Calculated properties

r2SCAN+rVV10 gives BiScO4 (space group Cmmm) a volume per atom of 13 A^3/atom.

r2SCAN meta-GGA gives cubic Y₃ThN₄ (space group No. 221) a volume per atom of 15 A^3/atom.

rev-vdW-DF2 gives cubic NF₃ (trifluoramine) (space group No. 217) a volume per atom of 16 A^3/atom.

DFT (PBEsol) predicts that hexagonal MgSi₈C₈ (space group No. 187) has a volume per atom of 11 A^3/atom.

r2SCANh gives tetragonal Ba₂SrRuH₆O (space group No. 127) a volume per atom of 14 A^3/atom.

r2SCAN meta-GGA predicts that orthorhombic KTi₂SbO₆ (space group No. 25) has a volume per atom of 13 A^3/atom.

r2SCAN+rVV10 predicts that monoclinic GeSiB₅ (space group No. 8) has a volume per atom of 11 A^3/atom.

r2SCAN+rVV10 predicts that TmMgAgSb2 (space group P3m1) has a volume per atom of 26 A^3/atom.

r2SCAN meta-GGA gives La2LuTh4N7 (space group P1) a volume per atom of 17 A^3/atom.

HSEsol gives tetragonal Zn₅BeSe₄Br₄ (space group No. 111) a volume per atom of 25 A^3/atom.

r2SCAN+rVV10 gives tetragonal thallium indium telluride (space group No. 140) a volume per atom of 33 A^3/atom. Experiment gives it a volume of 32.38 Å³/atom (diffraction).

r2SCAN meta-GGA gives triclinic Mg₅Al₆O₁₄ (space group No. 2) a volume per atom of 9 A^3/atom.

r2SCAN meta-GGA predicts that rhombohedral Hf₄InGaC₂ (space group No. 160) has a volume per atom of 17 A^3/atom.

r2SCAN meta-GGA predicts that hexagonal V₃GeC₂ (space group No. 194) has a volume per atom of 11 A^3/atom.

r2SCAN meta-GGA gives rhombohedral CaTiO₃ (calcium titanium trioxide) (space group No. 148) a volume per atom of 12 A^3/atom. Experimentally, CaTiO3 (Pnma) has a volume of 11.18 Å³/atom (298 K, diffraction).

rev-vdW-DF2 gives orthorhombic Ge₂SeS (space group No. 26) a volume per atom of 22 A^3/atom.

r2SCAN meta-GGA gives rhombohedral MgGa₂GeN₄ (space group No. 148) a volume per atom of 17 A^3/atom.

r2SCAN+rVV10 gives Tl4Ge8S3 (space group P-3m1) a volume per atom of 26 A^3/atom.

r2SCAN meta-GGA gives cubic LiCuSb (space group No. 216) a volume per atom of 18 A^3/atom.

r2SCAN+rVV10 gives monoclinic (NO)(PF₆) (nitrosyl hexafluorophosphate) (space group No. 4) a volume per atom of 12 A^3/atom.

r2SCAN+rVV10 gives rhombohedral PbInTeI (space group No. 160) a volume per atom of 37 A^3/atom.

r2SCAN+rVV10 gives rhombohedral Tl₃AsSe₃ (thallium arsenic selenide) (space group No. 160) a volume per atom of 29 A^3/atom. In experiments on it, the volume is 28.50 Å³/atom (diffraction).

optB86b-vdW gives EuGe2-type barium silicide a volume per atom of 25 A^3/atom. In experiments on it, the volume is 25.20 Å³/atom (diffraction).

r2SCAN meta-GGA gives rhombohedral Li₃MgGe₃O₈ (space group No. 166) a volume per atom of 10 A^3/atom.

HSE06+D3 gives hexagonal Ga(IO₃)₃ (gallium(III) iodate) (space group No. 173) a volume per atom of 14 A^3/atom. When it is measured, the volume is 14.56 Å³/atom (290 K, diffraction).

r2SCAN+U gives rhombohedral CuIrO₂ (space group No. 166) a volume per atom of 12 A^3/atom.

HSE06 hybrid DFT predicts that Li2Mg3Be12SiN12 (space group P-31m) has a volume per atom of 7 A^3/atom.

r2SCAN meta-GGA predicts that Pd5CuHg3 (space group Cmmm) has a volume per atom of 16 A^3/atom.

r2SCAN+rVV10 gives monoclinic RhTa₅O₁₄ (space group No. 13) a volume per atom of 12 A^3/atom.

r2SCAN+U gives orthorhombic CsCr₃O₈ (space group No. 62) a volume per atom of 15 A^3/atom. Experiment gives CsCr3O8 (Pnma) a volume of 15.12 Å³/atom (diffraction).

r2SCAN meta-GGA gives rhombohedral Li₁₂B₄O₃N (space group No. 160) (NSP calculation) a volume per atom of 9 A^3/atom.

r2SCAN+rVV10 gives In4Te2S (space group Pnnm) a volume per atom of 29 A^3/atom.